First-principles data

| formula | symmetry | system | method | remark | result | experimental value |
|---|---|---|---|---|---|---|
| Ti<sub>3</sub>SiGe<sub>4</sub> | P-43m, cubic | - | PET-OMat-S (machine-learned potential) | - | mean atomic volume 24.5 Å3/atom | - |
| rock-salt beryllium oxide | - | - | PW91 | - | theoretical bandgap energy 8.42 eV | BeO (P63mc): band gap = 10.6 eV |
| 2H-silicon carbide | P6<sub>3</sub>mc, hexagonal | - | GFN1-xTB (tight binding) | - | polycrystalline shear modulus in the Voigt-Reuss-Hill approximation 132.9 GPa; Young's modulus E in the Hill approximation 327.2 GPa; elastic stiffness coefficient c<sub>11</sub> 396.5 GPa; elastic stiffness coefficient c<sub>12</sub> 121.8 GPa; elastic stiffness coefficient c<sub>13</sub> 80.00 GPa; elastic stiffness coefficient c<sub>33</sub> 469.4 GPa | SiC (hexagonal, P63mc): Young's modulus = 480 GPa (293 K); SiC (phase not stated): shear modulus = 181 GPa (ceramic, 99.99% pure) |
| GaAlSb2 | Cm | - | PBEsol | - | CBM effective mass 0.06 m0 | - |
| ordered Mg<sub>0.25</sub>Zn<sub>0.75</sub>O | P3m1, trigonal | (10-10) biaxial strain, ε = -2.25% | PBE | - | CBM effective mass 0.20 m0 | - |
| Pb3ZrSn2O9 | Cm | - | PBE | - | CBM effective mass 0.51 m0 | - |
| ordered PdGe<sub>0.25</sub>Si<sub>0.75</sub> | Pm, monoclinic | (001) biaxial strain, ε = +3.6% | PBEsol | - | mean density of states in a window of roughly ±0.2 eV centred on E<sub>F</sub> 0.237 states/eV per atom; total energy per atom referenced to zero strain 24.84 meV atom⁻¹; avg. in-plane stress (+ = tension) 7.039 GPa | - |
| BaSrMnSnO<sub>6</sub> | P3m1, trigonal | - | PBE | - | theoretical bandgap energy 1.57 eV | - |
| ordered In<sub>0.75</sub>Ga<sub>0.25</sub>N | P3m1, trigonal | uniaxial [0001] strain of -1.6% | PBE | - | mean atomic volume 14.9 Å3/atom | - |
| α-silicon nitride | - | biaxially strained by -1.5% in the (10-10) plane, cell otherwise fixed | PBEsol | - | lowest ω<sub>opt</sub>(Γ) (< 0 if imaginary) 185.0 cm⁻¹; one-third of the trace of the high-frequency dielectric tensor 4.298 | unstrained Si3N4 (P63/m): electronic permittivity = 4 |
| LaGdCuO<sub>4</sub> | I4mm, tetragonal | - | PBEsol | - | length of lattice vector a 3.903 Å; unit-cell parameter c 12.16 Å; density 7.597 g cm⁻³; average nearest-neighbor distance 2.143 Å | - |
| IrCu2 | I4/mmm | -1.5% biaxial strain in the (110) plane | PBEsol | - | length of lattice vector a 2.637 Å; unit-cell parameter c 10.53 Å; density 14.49 g cm⁻³; average nearest-neighbor distance 2.504 Å; shortest center-to-vertex distance in the Cu coordination polyhedron 2.468 Å; distance from copper to the furthest atom in its first coordination sphere 2.637 Å | - |
| W<sub>3</sub>MoS<sub>7</sub>Se | P3m1, trigonal | - | rev-vdW-DF2 | doubtful: it includes the strain energy of another functional's geometry | heat of formation -0.93 eV per atom | - |
| rhombohedral perovskite potassium niobate | - | - | MS2 | - | mean atomic volume 12.9 Å3/atom | KNbO3 (P4mm): volume = 12.98 Å³/atom (diffraction) |
| aluminum niobate | P-4m2, tetragonal | - | PBE0@PBE | - | theoretical bandgap energy 4.90 eV | - |
| NbZr<sub>2</sub>CN<sub>2</sub> | I4mm, tetragonal | - | PBEsol | - | mean density of states in a window of roughly ±0.2 eV centred on E<sub>F</sub> 0.311 states/eV per atom | - |
| AgCuAs₂S₂ | Pmn2₁, no. 31 | - | PBE+D3(BJ) | - | mean density of states in a window of roughly ±0.4 eV centred on E<sub>F</sub> 0.090 states/eV per atom | - |
| Cd2PdIn | F-43m | - | WC | - | mean atomic volume 18.6 Å3/atom | - |
| 4H-carbon | - | - | SCC-DFTB (tight binding) | - | θ<sub>D</sub>^el 2318 K | C (diamond, Fd-3m): Debye temperature = 1860 K (approximate value) |
| ordered TaSe<sub>0.5</sub>S<sub>0.5</sub> | P-6m2, hexagonal | - | r2SCAN+D3(BJ)-ATM | - | heat of formation -0.63 eV per atom | - |
| KMnCO<sub>3</sub>F | P-6m2, hexagonal | - | r²SCAN | not the ground state | largest single-site spin moment (m<sub>max</sub>) 4.626 μB | - |
| matlockite PbFCl | - | (001) biaxial strain, ε = -3% | PBE | without LO-TO splitting | highest optical phonon frequency at Γ 287 cm⁻¹ | - |
| palladium silicide | Pnnm, orthorhombic | under an applied pressure of 15 GPa | r²SCAN | - | mean density of states in a window of roughly ±0.4 eV centred on E<sub>F</sub> 0.299 states/eV per atom | - |
| Y<sub>3</sub>Sc<sub>3</sub>InN<sub>7</sub> | R3m, rhombohedral | - | PET-OMat-S (machine-learned potential) | - | elastic stiffness coefficient c<sub>44</sub> 99.15 GPa; Poisson's ratio ν<sub>H</sub> in the Hill approximation 0.230; polycrystalline longitudinal elastic wave velocity v<sub>l</sub> 7.504 km s⁻¹; polycrystalline shear wave velocity 4.444 km s⁻¹; θ<sub>D</sub>^el 621.9 K | - |